{"compound": "Fe6 La12 Sb1", "space_group": "Im-3", "method": "DFT (r2SCAN)", "Sb 5s PDOS per atom integrated over occupied states": 1.6, "occupied Sb 5s band center relative to the Fermi level [eV]": -9.40, "Sb 5p PDOS per atom integrated over occupied states": 3.8, "occupied Sb 5p band center relative to the Fermi level [eV]": -2.70}
{"compound": "C1 Pt1 Ti3", "space_group": "R-3c", "method": "DFT (r2SCAN)", "real part ε1 of the complex permittivity for 633 nm light": 8.7, "imaginary part of the dielectric function at 633 nm": 14}
{"compound": "Cl6 Fe1 Sn1 Tl2", "space_group": "P-1", "method": "r2SCAN+U+rVV10", "shortest Fe–Cl distance [Å]": 2.43, "shortest Sn–Cl distance [Å]": 2.78, "shortest Tl–Cl distance [Å]": 3.20}
{"compound": "Mn1 O8 Sr4 Ti1", "space_group": "Cmmm", "method": "r2SCAN+U", "E(VB) − E(VB−1) in the spin channel of the valence-band maximum [eV]": 0.05}
{"compound": "Au2 Ca8 Rh1", "space_group": "C2/m", "method": "DFT (r2SCAN)", "interband contribution to ε2 at 3 eV": 3.4, "interband contribution to ε2 at 5 eV": 3.3}
{"compound": "Ag1 Cr1 Se2", "space_group": "P6₃/mmc", "method": "DFT (r2SCAN)", "largest sphere-integrated spin magnetic moment [Bohr magnetons]": 2.90, "average spin splitting in the highest 1 eV of occupied states [eV]": 0.005, "mean spin splitting ⟨ΔEs⟩ of the empty bands (lowest 1 eV) [eV]": 0.037, "min E(other magnetic orders) − min E(altermagnetic orders) [meV per magnetic atom]": 1.6, "measured": "Ag1 Cr1 Se2 (R3m): ordered moment 2.53 μB (for Cr, at 1.5 K, by neutron diffraction, on a powder)"}
{"compound": "Cu1 O8 Tb1 W2", "space_group": "P-1", "method": "DFT (r2SCAN)", "me* at 9° from the (100) plane normal [m0]": 2.2, "effective electron mass at 12° to the [01−1] direction [m0]": 4.8, "effective electron mass at 8° to the [011] direction [m0]": 8.5}
{"compound": "Na3CeTh2Te6", "space_group": "C2/m", "method": "r2SCAN+rVV10", "Ce 5d PDOS at EF (states/eV/Ce atom)": 1.15, "Ce 4f PDOS at EF (states/eV/Ce atom)": 1.93, "Th 6d PDOS at EF (states/eV/Th atom)": 1.69, "Th 5f PDOS at EF (states/eV/Th atom)": 0.42, "Te 5s PDOS at EF (states/eV/Te atom)": 0.005, "Te 5p PDOS at EF (states/eV/Te atom)": 0.11}
{"compound": "Ge4 Hf1 Y1", "space_group": "Amm2", "method": "DFT (r2SCAN)", "mean atomic volume [Å3/atom]": 20}
{"compound": "Hf6 In2 N1", "space_group": "Fm-3m", "method": "DFT (r2SCAN)", "hafnium electric field gradient (Vzz) [×10²¹ V/m²]": -34.4, "Hf quadrupolar asymmetry parameter ηQ": 0.00, "magnitude of the Hf quadrupole coupling constant [MHz]": 2802, "highest pure quadrupole resonance frequency of hafnium [MHz]": 600, "indium electric field gradient (Vzz) [×10²¹ V/m²]": 0.00, "nitrogen electric field gradient (Vzz) [×10²¹ V/m²]": 0.00}
{"compound": "Hf1 Ni1 Si2 Zr1", "space_group": "C2/m", "method": "hybrid DFT (HSE06)", "theoretical band gap [eV]": 0.0}
{"compound": "Al1 Fe2 Pd8", "space_group": "C2/m", "method": "DFT (r2SCAN)", "mean atomic volume [Å3/atom]": 14}
{"compound": "Ba1 Ga2 Mg1 Si1", "space_group": "Imm2", "method": "DFT (r2SCAN)", "average partial charge on barium by Bader partitioning [e]": 1.19, "average partial charge on magnesium by Bader partitioning [e]": 1.47, "average partial charge on gallium by Bader partitioning [e]": -0.65, "average partial charge on silicon by Bader partitioning [e]": -1.35}
{"compound": "In2 Mn1 Pd3", "space_group": "P4/mmm", "method": "DFT (r2SCAN)", "(ρλ)_max (worst transport axis) [×10⁻¹⁶ Ω m²]": 15.4}
{"compound": "double perovskite Sr₂InSbO₆", "method": "DFT (r2SCAN)", "hole effective mass mh* at 7° to the [10−1] axis [m0]": 2.2, "hole effective mass at 26° from the normal to the bc plane [m0]": 2.3, "effective mass of holes in the b direction [m0]": 2.6}
{"compound": "SrMg5Ag2", "space_group": "Immm", "method": "DFT (r2SCAN)", "unscreened Drude plasma energy [eV]": 5.88, "smallest principal value of unscreened ħω_p [eV]": 5.63, "lowest plasmon frequency [eV]": 9.44, "plasmonic quality factor −ε1/ε2 at 633 nm": 1.5, "fraction of incident sunlight absorbed by an opaque specimen [%]": 19, "visible light transmittance of a 10 nm film [%]": 35}
{"compound": "chalcopyrite CaGeN₂", "method": "DFT (r2SCAN)", "magnitude of the Ge quadrupole coupling constant [MHz]": 24.1, "highest pure quadrupole resonance frequency of germanium [MHz]": 4.02, "nitrogen electric field gradient (Vzz) [×10²¹ V/m²]": 4.20, "N quadrupolar asymmetry parameter ηQ": 0.29, "magnitude of the N quadrupole coupling constant [MHz]": 2.08, "highest pure quadrupole resonance frequency of nitrogen [MHz]": 1.71}
{"compound": "As1 C2 Cr4 Zn1", "space_group": "P-6m2", "method": "DFT (r2SCAN)", "shortest Cr–C distance [Å]": 2.02, "shortest Cr–As distance [Å]": 2.55, "shortest Cr–Zn distance [Å]": 2.75}
{"compound": "C₆H₅N₂O₆Rb", "space_group": "P2₁/c", "method": "hybrid DFT (HSE06)", "theoretical band gap [eV]": 2.9}
{"compound": "(C₁₂H₁₄N₂)Cl₂", "space_group": "P-1", "method": "r2SCAN + SOC", "energy separation of the spin-split valence bands [meV]": 0.00, "spin-splitting coefficient αVB [eV Å]": 0.00, "energy separation of the spin-split conduction bands [meV]": 0.00, "k-linear conduction-band spin-splitting coefficient [eV Å]": 0.00}
{"compound": "Cs3NaTh2Te6", "space_group": "C2/m", "method": "r2SCAN+rVV10", "mean Bader atomic volume of cesium [Å³]": 40.9, "mean Bader atomic volume of sodium [Å³]": 10.9, "mean Bader atomic volume of thorium [Å³]": 24.7, "mean Bader atomic volume of tellurium [Å³]": 52.9}
{"compound": "Ca1 Ga2 Pt2", "space_group": "P4/nmm", "method": "DFT (r2SCAN)", "N(EF) [per eV per atom]": 0.43}
{"compound": "Au1 Pt2 Zn7", "space_group": "P3m1", "method": "DFT (r2SCAN)", "σ_abs/V for a small spherical nanoparticle in water at λ = 400–700 nm [μm²/μm³]": 21, "σ_abs/V for a small spherical nanoparticle in water at λ = 700–1350 nm [μm²/μm³]": 1.8}
{"compound": "O12 S3 Sc2", "space_group": "R-3c", "method": "DFT (r2SCAN)", "scandium electric field gradient (Vzz) [×10²¹ V/m²]": 0.41, "Sc quadrupolar asymmetry parameter ηQ": 0.00, "magnitude of the Sc quadrupole coupling constant [MHz]": 2.20, "highest pure quadrupole resonance frequency of scandium [MHz]": 0.472, "sulfur electric field gradient (Vzz) [×10²¹ V/m²]": 0.89, "S quadrupolar asymmetry parameter ηQ": 0.19}